Calculated properties

At the DFT-PBEsol level, tetragonal BiTi$_2$Sc$_2$Sb (space group I4mm) shows an elastic constant C$_{33}$ of 173.8 GPa, an elastic constant C$_{44}$ of 45.96 GPa, a Poisson's ratio ν$_H$ in the Hill approximation of 0.283, a longitudinal wave speed c$_L$ in a polycrystal of 4.769 km/s, a polycrystalline transverse sound velocity of 2.621 km/s and a Debye temperature Θ$_D$ from the average sound velocity of 316.1 K.

According to DFT-HSE06, Mg3Lu4Al (space group P4/mmm) has an elastic constant C$_{33}$ of 70.70 GPa, an elastic constant C$_{44}$ of 62.23 GPa, a Poisson's ratio ν$_H$ in the Hill approximation of 0.215, a longitudinal wave speed c$_L$ in a polycrystal of 3.855 km/s, a polycrystalline transverse sound velocity of 2.323 km/s and a Debye temperature Θ$_D$ from the average sound velocity of 261.4 K.

According to DFT-r2SCAN, hexagonal Sc$_2$PBi (space group P6$_3$/mmc) has an elastic constant C$_{33}$ of 127.4 GPa, an elastic constant C$_{44}$ of 65.95 GPa, a Poisson's ratio ν$_H$ in the Hill approximation of 0.288, a longitudinal wave speed c$_L$ in a polycrystal of 4.672 km/s, a polycrystalline transverse sound velocity of 2.548 km/s and a Debye temperature Θ$_D$ from the average sound velocity of 299.1 K.

According to DFT-r2SCAN, tetragonal Sn$_2$Ga$_4$FeSc$_2$ (space group I4/mmm) has an elastic constant C$_{33}$ of 164.8 GPa, an elastic constant C$_{44}$ of 18.35 GPa and a Poisson's ratio ν$_H$ in the Hill approximation of 0.320.

According to DFT-PBEsol, rhombohedral GaTlF$_6$ (space group R$\bar{3}$) has an elastic constant C$_{33}$ of 74.84 GPa, an elastic constant C$_{44}$ of 41.30 GPa, a Poisson's ratio ν$_H$ in the Hill approximation of 0.191, a longitudinal wave speed c$_L$ in a polycrystal of 3.192 km/s, a polycrystalline transverse sound velocity of 1.973 km/s and a Debye temperature Θ$_D$ from the average sound velocity of 271.6 K.

According to DFT-PBEsol, TaPt2Al5 (space group I4/mmm) has an elastic constant C$_{33}$ of 183.1 GPa, an elastic constant C$_{44}$ of 86.87 GPa, a Poisson's ratio ν$_H$ in the Hill approximation of 0.283, a longitudinal wave speed c$_L$ in a polycrystal of 5.099 km/s, a polycrystalline transverse sound velocity of 2.804 km/s and a Debye temperature Θ$_D$ from the average sound velocity of 375.8 K.

At the DFT-PBEsol level, orthorhombic PdGe (space group Cmcm) shows an elastic constant C$_{33}$ of 223.8 GPa, an elastic constant C$_{44}$ of 70.59 GPa, a Poisson's ratio ν$_H$ in the Hill approximation of 0.404, a longitudinal wave speed c$_L$ in a polycrystal of 4.518 km/s, a polycrystalline transverse sound velocity of 1.817 km/s and a Debye temperature Θ$_D$ from the average sound velocity of 240.3 K. Experiment gives PdGe (orthorhombic MnP-type, Pnma) a Debye temperature of 299 K (ceramic, calorimetric, low-temperature specific heat fit below 6 K).

At the DFT-r2SCAN level, tetragonal Al$_2$Cu$_2$NiPtNb$_2$ (space group P$\bar{4}$m2) shows an elastic constant C$_{33}$ of 220.6 GPa, an elastic constant C$_{44}$ of 69.16 GPa, a Poisson's ratio ν$_H$ in the Hill approximation of 0.389, a longitudinal wave speed c$_L$ in a polycrystal of 5.232 km/s, a polycrystalline transverse sound velocity of 2.230 km/s and a Debye temperature Θ$_D$ from the average sound velocity of 309.4 K.

At the DFT-PBEsol level, tetragonal AgAuSc (space group P4/mmm) shows an elastic constant C$_{33}$ of 220.2 GPa, an elastic constant C$_{44}$ of 58.85 GPa and a Poisson's ratio ν$_H$ in the Hill approximation of 0.337.

At the DFT-PBEsol level, V2GaC (space group P63/mmc) shows an elastic constant C$_{33}$ of 326.9 GPa, an elastic constant C$_{44}$ of 154.4 GPa, a Poisson's ratio ν$_H$ in the Hill approximation of 0.213, a longitudinal wave speed c$_L$ in a polycrystal of 7.500 km/s, a polycrystalline transverse sound velocity of 4.527 km/s and a Debye temperature Θ$_D$ from the average sound velocity of 658.5 K.

At the DFT-HSE06 level, Ir2Ni2GeSi (space group P4mm) shows an elastic constant C$_{33}$ of 386.3 GPa, an elastic constant C$_{44}$ of 65.42 GPa, a Poisson's ratio ν$_H$ in the Hill approximation of 0.388, a longitudinal wave speed c$_L$ in a polycrystal of 4.996 km/s, a polycrystalline transverse sound velocity of 2.140 km/s and a Debye temperature Θ$_D$ from the average sound velocity of 309.8 K.

At the DFT-r2SCAN level, β-Cr$_2$N (space group P$\bar{3}$1m) shows an elastic constant C$_{33}$ of 432.6 GPa, an elastic constant C$_{44}$ of 176.8 GPa, a Poisson's ratio ν$_H$ in the Hill approximation of 0.290, a longitudinal wave speed c$_L$ in a polycrystal of 8.627 km/s, a polycrystalline transverse sound velocity of 4.688 km/s and a Debye temperature Θ$_D$ from the average sound velocity of 736.0 K.

At the DFT-r2SCAN level, tetragonal AlTa$_3$ (space group P4/mmm) shows an elastic constant C$_{33}$ of 304.5 GPa, an elastic constant C$_{44}$ of 88.47 GPa, a Poisson's ratio ν$_H$ in the Hill approximation of 0.322, a longitudinal wave speed c$_L$ in a polycrystal of 4.588 km/s, a polycrystalline transverse sound velocity of 2.349 km/s and a Debye temperature Θ$_D$ from the average sound velocity of 302.5 K.

At the DFT-PBEsol level, rhombohedral ZnCu$_2$Rh$_2$ (space group R$\bar{3}$m) shows an elastic constant C$_{33}$ of 327.1 GPa, an elastic constant C$_{44}$ of 64.70 GPa, a Poisson's ratio ν$_H$ in the Hill approximation of 0.312, a longitudinal wave speed c$_L$ in a polycrystal of 5.419 km/s, a polycrystalline transverse sound velocity of 2.831 km/s and a Debye temperature Θ$_D$ from the average sound velocity of 403.9 K.

At the DFT-HSE06 level, tetragonal In$_5$AuLa (space group P4/mmm) shows an elastic constant C$_{33}$ of 109.1 GPa, an elastic constant C$_{44}$ of 17.96 GPa, a Poisson's ratio ν$_H$ in the Hill approximation of 0.310, a longitudinal wave speed c$_L$ in a polycrystal of 3.345 km/s, a polycrystalline transverse sound velocity of 1.755 km/s and a Debye temperature Θ$_D$ from the average sound velocity of 198.1 K.

At the DFT-PBEsol level, LaW2SiGeC (space group P4mm) shows an elastic constant C$_{33}$ of 293.6 GPa, an elastic constant C$_{44}$ of 93.99 GPa, a Poisson's ratio ν$_H$ in the Hill approximation of 0.243, a longitudinal wave speed c$_L$ in a polycrystal of 5.676 km/s, a polycrystalline transverse sound velocity of 3.307 km/s and a Debye temperature Θ$_D$ from the average sound velocity of 430.5 K.